Simulation summary

[HSEsol] AgCuBr2 (space group I-42d): formation energy = -0.47 eV atom⁻¹
[GGA-PBE] Cl1 Li3 O1 (space group Pm-3m): formation energy = -1.83 eV atom⁻¹
[r²SCAN] LuAuSn intermetallic (space group P63mc): formation energy = -0.83 eV atom⁻¹
[GGA-PBE] potassium vanadium hydride (KVH3) (space group Pm-3m): formation energy = -0.04 eV atom⁻¹
[r²SCAN+U] Rb2NiPdF6 (space group P4/mmm): formation energy = -2.39 eV atom⁻¹
[r²SCAN] CaYRh2 intermetallic (space group P4/mmm): formation energy = -0.63 eV atom⁻¹
[r²SCAN] barium gold phosphide (BaAu2P4) (space group Fddd): formation energy = -0.58 eV atom⁻¹
[r²SCAN] barium zirconium tin oxide (Ba2ZrSnO6) (space group Fm-3m): formation energy = -3.06 eV atom⁻¹
[r²SCAN+rVV10] Cs2HgCl2 (space group P4/nmm): formation energy = -1.76 eV atom⁻¹
[r²SCAN+rVV10] Cl1 I1 Pd1 (space group Pc): formation energy = -0.46 eV atom⁻¹
[r²SCAN+D4] mercury hydride (HgH2) (space group Cmc21): formation energy = 0.31 eV atom⁻¹
[GGA-PBE] sodium neodymium telluride (NaNdTe2) (space group R-3m): formation energy = -1.33 eV atom⁻¹
[r²SCAN+rVV10] Eu2 O3 S1 Si1 (space group C2/m): formation energy = -2.92 eV atom⁻¹
[r²SCAN] rubidium thallium fluoride (RbTlF2) (space group R-3m): formation energy = -2.36 eV atom⁻¹
[r²SCAN+U+rVV10] CaMnSi2O6 (space group C2/c): formation energy = -3.04 eV atom⁻¹ [lab value: formation enthalpy -2947.2 kJ/mol, or -3.0546 eV/atom (clinopyroxene, 298 K)]
[r²SCAN] scheelite-type BaMoO4 (space group I41/a): formation energy = -2.76 eV atom⁻¹ [lab value: formation enthalpy -1550 kJ/mol, or -2.67 eV/atom (scheelite, tetragonal, powder, 298.15 K, solution calorimetry)]
[r²SCAN+rVV10] rubidium nickel oxide (RbNi4O8) (space group P21/m): formation energy = -1.11 eV atom⁻¹
[r²SCAN+U] magnesium manganese iron oxide (MgMn2FeO4) (space group Pc): formation energy = -2.10 eV atom⁻¹
[r²SCAN+rVV10] La2MgPtO6 (space group P21/c): formation energy = -2.81 eV atom⁻¹
[r²SCAN] potassium nickel arsenide (K2NiAs2) (space group Cmcm): formation energy = -0.52 eV atom⁻¹
[r²SCAN] Ag2ZnMnO4 (space group P2/m): formation energy = -1.26 eV atom⁻¹
[r²SCAN+U] scandium chromium vanadium oxide (ScCrVO7) (space group R3): formation energy = -2.46 eV atom⁻¹
[r²SCAN+rVV10] TeO3 (space group R-3c): formation energy = -1.01 eV atom⁻¹ [lab value: formation enthalpy -348 kJ/mol (298 K)]
[HSEsol] strontium magnesium zinc nitride (SrMgZnN2) (space group P-3m1): formation energy = -0.62 eV atom⁻¹